{"compound": "ScFeSb", "space_group": "P6_3mc", "method": "PBEsol+DMFT", "maximum PM-phase persistent d-shell moment [Bohr magnetons]": 1.415, "highest instantaneous on-site magnetic moment of the d electrons [Bohr magnetons]": 2.079, "quasiparticle mass renormalisation": 3.522}
{"compound": "CH7N7O4", "space_group": "Pc", "system": "-2% biaxial strain in the (001) plane", "method": "r²SCAN+D3(BJ)", "volume [Å³/atom]": 9, "measured": "unstrained CH7N7O4 (Pc): volume = 9.59 Å³/atom (293 K, diffraction)"}
{"compound": "Cu2InAlS2Se2", "space_group": "P1", "system": "at 1.5 GPa", "method": "DFT-PBEsol", "theoretical energy band gap [eV]": 0.6}
{"compound": "carbon tetraiodide (CI4)", "space_group": "I-42m", "system": "-0.8% uniaxial strain along [110]", "method": "B3LYP", "theoretical energy band gap [eV]": 2.4}